crystal	symmetry	theory	calculated bandgap [eV]	lab value
yttrium sulfide Y2S3	Pnma, orthorhombic	HSE06	1.42	Y2S3 (monoclinic, P21/m): band gap = 2.58 eV
ordered HfSnSe2.5S0.5	Pmn21, orthorhombic	HSE06+D3	1.23	-
copper titanium selenide Cu4TiSe4	P-43m, cubic	HSE06+D3	2.18	smallest direct gap = 1.35 eV (cubic, Cu-disordered, powder, UV-Vis spectrophotometry)
B3O4NH2	C2, monoclinic	HSE06	9.15	-